[r2SCAN meta-GGA] V2GaC (vanadium gallium carbide) [No. 166]: basal-plane ρλ = 12.08 10⁻¹⁶ Ω m², ρ_0λ along c = 11.27 10⁻¹⁶ Ω m², energy difference ΔE with respect to the R3m phase = 62.85 meV per atom
[HISS] L12 TaIr3, at p = 6 GPa: atomic volume = 14.3 Å³/atom [experiment: TaIr3 (Pm-3m) at ambient pressure: volume 14.67 Å³/atom (diffraction)]
[r2SCAN meta-GGA] ordered Ba0.5Sr0.5HfO3 [No. 146], at p = 10 GPa: lowest zone-center optical phonon frequency (negative if imaginary) = 120.5 cm^-1, ε_∞ (isotropic average) = 3.837, orientationally averaged refractive index in the long-wavelength limit = 1.959, Δn (n_e − n_o) = -0.076
[DFT (PBEsol)] InAl3SbAs3 [P3m1], on the lattice of GaAl3SbAs3 (remark: without LO-TO splitting): highest-frequency Γ mode without LO–TO splitting = 392 cm^-1
[DFT-LDA] ordered Zn2Sn0.5Si0.5O4 [No. 82] (remark: doubtful: it includes the strain energy of another functional's geometry): ΔE_f = -1.95 eV atom⁻¹
[mBEEF] RuAl2 [Fddd], -0.75% uniaxial strain along [010]: calculated direct band gap = 1.255 eV
[PBEsol+D3] LiCaP (lithium calcium phosphide) [No. 194]: bulk modulus K = 54 GPa
[r2SCAN+rVV10] MnRh2Ga intermetallic [No. 225]: mean density of states in a window of roughly ±0.2 eV centred on E_F = 0.592 states/eV per atom, mean magnitude of the group velocity on the Fermi surface = 3.085 10⁵ m/s, degree of spin polarisation around E_F = 64.99 %, maximum spin magnetic moment on a single atom = 3.813 μB
[HSE06+BSE] Tl2SiCl6 [Fm-3m]: electron–hole binding energy of the lowest direct excitonic state = 0.877 eV, n_BSE(589 nm) = 2.132
[PBEsol+DMFT] VTi2SiC4 [P3m1]: largest local d moment surviving at long times in the paramagnet = 0.125 μB, maximum instantaneous local moment of a d shell = 1.657 μB, quasiparticle mass enhancement factor m*/m_b = 1.113
[DFT (PBEsol)] FeGe3Se2Te2 [No. 8] (remark: not the ground state): average nearest-neighbor distance at the 6-coordinate Fe site = 2.684 Å
[DFT (PBEsol)] Au2Ni3 [I4/mmm], at 3 GPa: net spin moment = 0.24 μB per atom
[DFT (PBEsol)] Ag2ZrCl6 (silver zirconium chloride) [No. 148]: lowest zone-center optical phonon frequency (negative if imaginary) = 36.64 cm^-1, ε_∞ (isotropic average) = 4.425, orientationally averaged refractive index in the long-wavelength limit = 2.104, Δn (n_e − n_o) = 0.084
[BEEF-vdW] α-molybdenum trichloride: net spin moment = 0.00 μB per atom
[DFT (PBEsol)] TiNiGa intermetallic [No. 189], (10-10) biaxial strain, ε = -1%: lowest zone-center optical phonon frequency (negative if imaginary) = 130.1 cm^-1
[revTPSS] Ge2Nb4GaSiSb4 [No. 121]: atomic volume = 18.5 Å³/atom
[HSE06 hybrid DFT] NbMo3 intermetallic [No. 225] (remark: without LO-TO splitting): highest-frequency Γ mode without LO–TO splitting = 260 cm^-1
[DFT (PBEsol)] AuCdAs [P3m1]: atomic volume = 20.8 Å³/atom
[r2SCAN meta-GGA] ordered In0.2Ga0.8Sb0.4As0.6 [No. 160]: ΔE_f = -0.29 eV atom⁻¹
[MS1] ordered Zn0.5Mg0.5Se0.25Te0.75 [No. 160]: ΔE_f = -0.78 eV atom⁻¹
[PBEsol+D3(BJ)] ordered Mg1.75Zn0.25Sn [No. 215]: lowest zone-center optical phonon frequency (negative if imaginary) = 40.50 cm^-1
[r2SCAN+D3(BJ)] 3R-tungsten disulfide [No. 160], uniaxially strained by +1% along [11-20] (remark: doubtful: two programs disagree under rev-vdW-DF2): phonon thermal conductivity along the c-axis at 300 K = 3.501 W/(m·K) [experiment: unstrained WS2 (P63/mmc): thermal conductivity 1.7 W/(m K) (along c, 295 K)]
[DFT (PBEsol)] LiFeF4 [Cmmm], +0.8% uniaxial strain along [100]: atomic volume = 11.0 Å³/atom
[RPA@r2SCAN] potassium selenate [No. 139]: ΔE_f = -1.13 eV atom⁻¹ [experiment: K2SeO4 (Pnma): formation enthalpy -1110 kJ/mol (298 K)]
[BEEF-vdW] MoSnS2Se2 [No. 187] (remark: doubtful: it relaxed to a cell whose proportions differ from the given one's by over 8%): mean density of states in a window of roughly ±0.2 eV centred on E_F = 0.430 states/eV per atom
[DFT-LDA] Zr6CN5 [No. 162]: mean density of states in a window of roughly ±0.4 eV centred on E_F = 0.271 states/eV per atom
[DFT (PBEsol)] Ni2CuAl [P4/mmm]: C13 = 163.8 GPa, C33 = 240.8 GPa, C44 = 142.7 GPa, direction-averaged ω_p = 3.901 eV, free-carrier plasma energy in the ab plane = 3.396 eV, ω_p ∥ c = 4.753 eV
[DFT (PBEsol)] SrGeS2 [Pm]: ΔE_f = -1.26 eV atom⁻¹
[r2SCAN+rVV10] Rb4SnPbAs4 (rubidium tin lead arsenide) [No. 23]: calculated VBM–CBM gap = 0.89 eV
[HSE06 hybrid DFT] CuHg2GaTe2SeS [No. 1]: ΔE_f = -0.39 eV atom⁻¹
[PET-OMat-S+D3(BJ) (machine-learned potential)] La2TeSeS [P2/m]: polycrystalline shear modulus in the Voigt-Reuss-Hill approximation = 13.87 GPa, VRH Young's modulus = 35.77 GPa, highest Gamma-point phonon wavenumber of the calculated cell = 211.6 cm^-1, ΔE_mix vs. R-3m La2Te2S and R-3m La2Se2S = 4.568 meV per atom, VRH Poisson's ratio = 0.289
[PET-MAD-S 1.6 (machine-learned potential)] Ta2Nb7 [C2/m], -1% biaxial strain in the (100) plane (remark: without LO-TO splitting): highest-frequency Γ mode without LO–TO splitting = 175 cm^-1